compound, symmetry, case, functional, remark, B_0 [GPa], experimental value
rock-salt YSb, -, on the lattice of YBi, MACE-MPA-0 (machine-learned potential), -, 46, "unstrained YSb (NaCl type, Fm-3m): bulk modulus 66 GPa"
Re1 S1 Se1, P-3m1, -, rev-vdW-DF2, -, 47, -
S4 Sn1 Zr1, I-4, -, MACE-MPA-0 (machine-learned potential), doubtful: it relaxed to a cell whose proportions differ from the given one's by over 8%, 5, -
Sc3TiN4, Pm-3m, -, r²SCAN, -, 232, -
Cd5 S2 Se4 Zn1, P3m1, -, PET-OMat-S (machine-learned potential), -, 49, -
ZB GaAs, -, -, PBE+D3, -, 64, bulk modulus 75.4 GPa (zincblende)
Na6SnWO8, P2, -, PET-MAD-S 1.6 (machine-learned potential), -, 71, -
Ti2NiZn, P4/mmm, -, MACE-MPA-0 (machine-learned potential), -, 125, -
Ba1 O6 Sb1 Ta1, F-43m, -, MACE-MPA-0+D3(BJ) (machine-learned potential), -, 174, -
Ge1 Zr1, Fm-3m, -, LDA, -, 127, -
Al8 Cu1 Ni6 Pt1, Pmmm, -, PET-OMat-S (machine-learned potential), -, 155, -
theta-TaN, P-6m2, -, PET-OMAD-S (machine-learned potential), -, 315, "bulk modulus 351 GPa (powder, in situ high-pressure X-ray diffraction)"